Q: What does BEEF-vdW give for GeSi5 [P2/c] (+3% biaxial strain parallel to (001))?
A: The cell volume per atom is 21.7 Å3/atom.

Task: estimate the HSE06 result for Br4HK5 [R-3m].
Answer: cell volume per atom 34.4 Å3/atom

Q: What does GGA-PBEsol give for GaHf4Ru5 [P4/mmm]?
A: The cell volume per atom is 15.9 Å3/atom.

Q: What does GGA-PBEsol give for HfNi3P4PdTi2 [Pm] (-2% biaxial strain parallel to (001))?
A: The cell volume per atom is 13.5 Å3/atom.

Q: What does r²SCAN give for C3Si [Pmma] (+4.5% biaxial strain parallel to (001))?
A: The cell volume per atom is 8.6 Å3/atom.

Task: estimate the HSE06 result for Hg4PbS5 [I-4m2].
Answer: cell volume per atom 27.8 Å3/atom

Q: What does HSE12 give for MgCdY6Sn4 [P4/mmm]?
A: The cell volume per atom is 26.7 Å3/atom.

Task: estimate the HSE06+D3 result for C10H14MgN4O8 [P-1] (-1.5% biaxial strain parallel to (001)).
Answer: cell volume per atom 9.1 Å3/atom
When unstrained C10H14MgN4O8 (P-1) is measured, the volume is 9.69 Å³/atom (293 K, diffraction).

Q: What does GGA-PBEsol give for Pb2SSe [P4/mmm] (+0.75% biaxial strain parallel to (001))?
A: The cell volume per atom is 27.5 Å3/atom.

Task: estimate the PET-OMAD-S (machine-learned potential) result for CaGe4Mg2SrZn2 [C222] (uniaxially strained by -2% along [001]).
Answer: cell volume per atom 20.5 Å3/atom

Q: What does CHGNet 0.3.0 (machine-learned potential) give for Al2Fe4Pd [R-3m] (at 2 gigapascals)?
A: The cell volume per atom is 12.4 Å3/atom.

Task: estimate the r²SCAN result for GaPd4Pt4 [I4/mmm].
Answer: cell volume per atom 14.9 Å3/atom

Task: estimate the PET-OMat-S (machine-learned potential) result for Ga5InPd4 [Cm].
Answer: cell volume per atom 17.6 Å3/atom

Q: What does HSE06 give for La3Lu2O9Y [P3m1]?
A: The cell volume per atom is 14.7 Å3/atom.

Q: What does LDA give for PtRu5W2 [Amm2]?
A: The cell volume per atom is 13.8 Å3/atom.

Q: What does r2SCAN-L give for O6S2SeYb6 [P-31m]?
A: The cell volume per atom is 15.6 Å3/atom.

Task: estimate the HSE06 result for Cs2I6RbTl3 [C2/m].
Answer: cell volume per atom 50.7 Å3/atom

Task: estimate the PET-OMat-S (machine-learned potential) result for Ir7RhNi2 [P3m1].
Answer: cell volume per atom 13.9 Å3/atom

Q: What does rVV10 give for joséite-B (Bi4STe2)?
A: The cell volume per atom is 33.9 Å3/atom.

Task: estimate the SCAN+rVV10 result for Pb4SeTe4Zn [I4/mmm].
Answer: cell volume per atom 31.7 Å3/atom

Task: estimate the r²SCAN result for Mg3N4PbSr [Cm] (uniaxially strained by -1.5% along [001]).
Answer: cell volume per atom 14.5 Å3/atom

Task: estimate the WC result for MgSe2 [Pnnm].
Answer: cell volume per atom 23.3 Å3/atom

Q: What does PET-OMat-S (machine-learned potential) give for Pt2Si6Ti [P-3m1]?
A: The cell volume per atom is 16.4 Å3/atom.

Q: What does GGA-PBEsol give for F2H4K3Rb3 [C2]?
A: The cell volume per atom is 22.6 Å3/atom.

Q: What does optB86b-vdW give for aluminium diboride [P6/mmm] (uniaxially strained by +2% along [11-20])?
A: The cell volume per atom is 8.7 Å3/atom.

Task: estimate the PET-OMAD-S (machine-learned potential) result for Ni3Te4 [R-3m] (at 5 GPa).
Answer: cell volume per atom 18.7 Å3/atom

Q: What does r²SCAN give for ReS2SeSnTe [Cm] (-1.5% biaxial strain parallel to (010))?
A: The cell volume per atom is 24.2 Å3/atom.

Q: What does CHGNet 0.3.0+D3(BJ) (machine-learned potential) give for silicon(IV) selenide [C2/c]?
A: The cell volume per atom is 26.3 Å3/atom.
As measured, SiSe2 (Ibam) has a volume of 28.28 Å³/atom (diffraction).

Task: estimate the PET-OMAD-S (machine-learned potential) result for Ge2NbRu3V [R3m].
Answer: cell volume per atom 14.8 Å3/atom

Task: estimate the r²SCAN result for TaRu [Cmcm].
Answer: cell volume per atom 16.1 Å3/atom
In experiments on TaRu (P4/mmm), the volume is 15.37 Å³/atom (diffraction).

Task: estimate the MACE-MPA-0 (machine-learned potential) result for BiGaNi2O6 [R3].
Answer: cell volume per atom 11.2 Å3/atom

Q: What does HSE06 give for Ba2LaO6Ru [R-3]?
A: The cell volume per atom is 15.5 Å3/atom.
In experiments on Ba2LaO6Ru (P-1), the volume is 15.59 Å³/atom (diffraction).